PBEsol gives Sr3V2O8 (R-3m) (+1.2% uniaxial strain along [0001]) (remark: doubtful) a hole mass (harmonic mean over directions) of 1.992 m_e.

PBEsol gives rhombohedral ZrSn3S8 (R-3m, rhombohedral) a hole mass (harmonic mean over directions) of 0.842 m_e.

PBE gives monoclinic BiSbSe3 (Cc, monoclinic) a hole mass (harmonic mean over directions) of 0.681 m_e.

r2SCAN+D3(BJ) predicts that Se (P3121) (+2% uniaxial strain along [11-20], other dimensions held) (remark: doubtful: it relaxed to a cell whose proportions differ from the given one's by over 8%) has a hole mass (harmonic mean over directions) of 0.385 m_e, an energy relative to the unstrained cell of 0.297 meV/atom and a uniaxial stress, positive in tension of 0.389 GPa. In the lab, unstrained Se (trigonal, P3121) shows a hole mass of 1.4 m_e (density-of-states).

LDA predicts that GaY2BN4 (P3m1) has a hole mass (harmonic mean over directions) of 1.259 m_e.

rev-vdW-DF2 gives AlB3N2P2 (P-6m2) a hole mass (harmonic mean over directions) of 0.211 m_e.

PBE gives orthorhombic Sn2ZrSiO6 (Amm2, orthorhombic) (on the lattice of Ge2ZrSiO6) a hole mass (harmonic mean over directions) of 0.473 m_e.

r2SCAN gives trigonal ordered GaSe0.25S0.75 (P3m1, trigonal) a hole mass (harmonic mean over directions) of 0.394 m_e.

PBEsol predicts that tetragonal MgLa2GeO6 (P4/mmm, tetragonal) (remark: doubtful) has a hole mass (harmonic mean over directions) of 1.042 m_e.

r2SCAN+D3(BJ) predicts that tetragonal Na2La2Zr3O10 (I4/mmm, tetragonal) (remark: doubtful) has a hole mass (harmonic mean over directions) of 1.420 m_e.

PBE predicts that cubic CsPbBr3 (Pm-3m) (+1.6% uniaxial strain along [111]) has a hole mass (harmonic mean over directions) of 0.182 m_e, an energy relative to the unstrained cell of 0.402 meV/atom and a uniaxial stress, positive in tension of 0.186 GPa. In the lab, unstrained CsPbBr3 (Pnma) shows a hole mass of 0.24 m_e (single crystal, angle-resolved photoelectron spectroscopy).

GLLB-SC predicts that monoclinic YScAlInN4 (Cm, monoclinic) has a hole mass (harmonic mean over directions) of 0.832 m_e.

r2SCAN predicts that orthorhombic Cd5SSe3Te (Imm2, orthorhombic) has a hole mass (harmonic mean over directions) of 0.267 m_e.

r2SCAN predicts that monoclinic LiAg3Al4O8 (C2, monoclinic) has a hole mass (harmonic mean over directions) of 4.308 m_e.

PBE gives TlGaTeSe (Ama2) (remark: doubtful: the gap is so narrow that the bands may be inverted) a hole mass (harmonic mean over directions) of 0.409 m_e.

PBEsol gives tetragonal ordered Sc0.5Al0.5N (I4_1/amd, tetragonal) a hole mass (harmonic mean over directions) of 0.434 m_e.